Computed values

Ti2InC [P63/mmc] by r2SCANh (remark: the same as without the splitting, since it is a metal in r²SCANh) → NAC-corrected ω_max at Γ 643 cm^-1
russellite Bi2WO6 by r²SCAN → volume 13.9 Å3/atom [experiment: volume 13.53 Å³/atom (296 K, diffraction)]
delafossite CuFeO2 [R-3m] by revPBE → NAC-corrected ω_max at Γ 607 cm^-1
CaMn2O4 [Pbcm] by PBE+D3 (remark: in its own antiferromagnetic order) → magnetic moment 0.00 μ_B/atom
C15 HfZn2 [Fd-3m] by r²SCAN → magnetic moment 0.36 μ_B/atom
BaSn5 [P6/mmm] by BLYP → volume 33.8 Å3/atom
Bi3(TeO6)(BO3) [P63] by PBE0 → lattice parameter along the a axis 8.819 Å, lattice constant c 5.902 Å [experiment: a = 8.751, c = 5.898 Å (293 K, diffraction)]
indium vanadium oxide (InVO4) [Cmcm] by r2SCAN+D3 → isotropic shear modulus 45.4 GPa, polycrystalline Young's modulus E 116 GPa, ν_iso 0.280, C11 219 GPa, C12 69.4 GPa, C13 79.5 GPa
barringerite (Fe2P) by optB86b-vdW → lattice parameter along the a axis 5.761 Å, lattice constant c 3.424 Å [experiment: a = 5.877, c = 3.437 Å (85 K, diffraction)]
beta-LiAl [Fd-3m] by optB88-vdW → volume 16.0 Å3/atom
Rb2TeI6 [Fm-3m] by vdW-DF-cx → heat of formation -0.79 eV per atom
spessartine garnet Mn3Al2Si3O12 by rev-vdW-DF2 → computed energy band gap 2.41 eV
theta-CuAl2 [I4/mcm] by PBE → lattice parameter along the a axis 6.052 Å, lattice constant c 4.884 Å [experiment: a = 6.063, c = 4.872 Å (CuAl2 type (tI12))]
Mg48Si34O85(OH)62 [Pm] by RPBE → heat of formation -2.12 eV per atom [experiment: formation enthalpy -71425 kJ/mol (antigorite, 298.15 K)]
tetragonal scheelite BiVO4 by r2SCAN0 (remark: of the electrons alone, at long wavelengths) → index of refraction 2.37, birefringence Δn 0.161 [experiment: BiVO4 (phase not stated): refractive index 2.45 (single crystal, at 670 nm, mean refractive index)]
half-Heusler ErPdSb by vdW-DF-cx → isotropic shear modulus 49.3 GPa, polycrystalline Young's modulus E 127 GPa, ν_iso 0.293, C11 162 GPa, C12 73.1 GPa, C13 73.1 GPa [experiment: Young's modulus 123 GPa (half-Heusler, polycrystal, PEM)]